Ga₂BiLaO₆ (P4/mmm, No. 123), at a pressure of 9 GPa by mBJ (remark: doubtful) => hole mass (harmonic mean over directions) 1.361 m_e
alpha-SnCsI₃, uniaxial [001] strain of +0.8% by GGA-PBE => energy relative to the unstrained cell 0.333 meV/atom, uniaxial stress, positive in tension 0.262 GPa
CuTaO3 (R-3c), at 6 GPa by PET-OMat-S (machine-learned potential) => volume 11.0 Å³ per atom
WNbO₅ (Pmmm, No. 47) by GGA-PBE (remark: doubtful: it includes the strain energy of another functional's geometry) => formation energy -2.35 eV per atom
MoWN₂ (C2/c, No. 15) by AM05 (remark: doubtful: the cells may differ in a second way, such as a distortion that only some of them made, so their differences needn't come from the stated change) => density of states within about 0.4 eV of the Fermi level 0.453 states/eV per atom
LiOH (R3m), -3% uniaxial strain along [0001] by HSE03 => calculated smallest direct gap 6.507 eV
Fe₂Ge₃Si (Fmm2, No. 42) by GGA-PBE => calculated band gap 0.00 eV
zinc-blende ZnTe, under biaxial strain of +1.2% in the (001) plane by r²SCAN => volume 28.6 Å³ per atom; vs experimental value: unstrained ZnTe (F-43m): volume = 28.22 Å³/atom (diffraction)
FeNbB (P6̄2m, No. 189) by GGA-PBE (remark: doubtful) => magnetic moment 0.04 μB per atom
GaP (R3̄m, No. 166), (112̄0) plane strained biaxially by +2%, remaining dimensions unchanged by r2SCAN+D4 => lowest optical phonon at the zone centre (negative if imaginary) 79.96 cm⁻¹, mean electronic relative permittivity 11.21, long-wavelength refractive index (mean over directions) 3.349; vs experimental value: unstrained GaP (F-43m): refractive index = 3.2 (298 K); unstrained GaP (zincblende, F-43m): electronic permittivity = 9.04
GeSiO₄ (P3, No. 143), P3 chemical order, 62% hetero-pairs by rigid-ion Morse (force field) => volume 18.6 Å³ per atom
IrTe₂ (P3̄m1, No. 164) by PBE+D3(BJ) => lowest optical phonon at the zone centre (negative if imaginary) 122.2 cm⁻¹
Fe₂La (Fd3̄m, No. 227), FM by r²SCAN => density of states within about 0.2 eV of the Fermi level 0.935 states/eV per atom, spin polarisation near the Fermi level -55.07 %, largest spin moment on one atom 2.432 μB
GaSe, sheet by r²SCAN (remark: without LO-TO splitting) => highest zone-center phonon 315 cm⁻¹
WHfO₅ (C2, No. 5) by PET-OMat-S+D3(BJ) (machine-learned potential) => volume 12.4 Å³ per atom
Cu₃CsS₂ (C2/m, No. 12) by PET-OMat-S (machine-learned potential) (remark: without LO-TO splitting) => highest zone-center phonon 312 cm⁻¹
Hf₅Si₃ (P6₃/mcm, No. 193) by r²SCAN (remark: doubtful: it includes the strain energy of another functional's geometry) => formation energy -0.78 eV per atom; vs experimental value: formation enthalpy = -559 kJ/mol (298 K)
NiZrSi₂ (Pmn2₁, No. 31), uniaxial [001] strain of +1.5% by GGA-PBE => volume 14.6 Å³ per atom
AlYO₃ (R32, No. 155), uniaxial [0001] strain of -3% by GGA-PBEsol => lattice constant a 5.377 Å, lattice constant c 13.36 Å, density 4.883 g/cm³, mean distance to the nearest neighbour 1.999 Å, shortest distance from O to its first shell of neighbours 1.967 Å, longest distance from O to its first shell of neighbours 2.129 Å; vs experimental value: AlYO3 (orthorhombic, Pnma): density = 5.35 g/cm³ (single crystal, undoped)
Se₂SiO₆ (P2₁/c, No. 14) by HSE06@PBE => calculated smallest direct gap 6.048 eV
ZnHgSSe (R3m, No. 160) by MACE-MPA-0 (machine-learned potential) => bulk modulus 52 GPa
Ta₂SiS (Amm2, No. 38) by GGA-PBE => density of states within about 0.4 eV of the Fermi level 0.599 states/eV per atom
NbHfO₄ (I4₁/a, No. 88) by GGA-PBEsol => density 8.660 g/cm³, mean distance to the nearest neighbour 2.003 Å, lattice constant a 5.023 Å, lattice constant c 10.20 Å, shortest distance from Nb to another atom 1.979 Å
AlVN (P4/nmm, No. 129) by BLYP (remark: doubtful: it includes the strain energy of another functional's geometry) => formation energy -0.70 eV per atom